DFT results

1. SnCd3Se2Te2 [C2/m], -1% biaxial strain in the (001) plane: PET-OMAD-S (machine-learned potential) volume 25.2 Å³/atom
2. HfGeSi4N8 [F-43m, #216]: PBEsol volume 9.4 Å³/atom
3. AuPd [R-3m, #166], -0.5% (10-10) biaxial strain: PET-OMAD-S (machine-learned potential) volume 15.6 Å³/atom
4. WVHf [Imma, #74]: PBE volume 17.3 Å³/atom
5. bismuth arsenide [P63/mmc, #194]: PET-MAD-S 1.6 (machine-learned potential) volume 27.3 Å³/atom
6. Co4Ni3Cu [Pmmm]: PET-OMat-S (machine-learned potential) volume 11.0 Å³/atom
7. HgZnTe2 [P-4m2], -3% biaxial strain in the (110) plane: PET-OMat-S (machine-learned potential) volume 32.2 Å³/atom
8. hexagonal cadmium telluride: PET-OMAD-S (machine-learned potential) volume 34.3 Å³/atom; vs measured: CdTe (F-43m): volume = 34.01 Å³/atom (diffraction)
9. AgKCsSbCl6 [P4/nmm, #129]: PBEsol volume 29.0 Å³/atom
10. ordered SnS0.25Se0.75 [P-1, #2]: r2SCAN+rVV10 (remark: doubtful: the k-mesh, or the interpolation on it, may be too coarse) volume 26.3 Å³/atom
11. MgCdSSe [P3m1, #156]: RPBE volume 27.8 Å³/atom
12. W2Zr3Si3 [P63/mcm, #193]: PBE volume 17.1 Å³/atom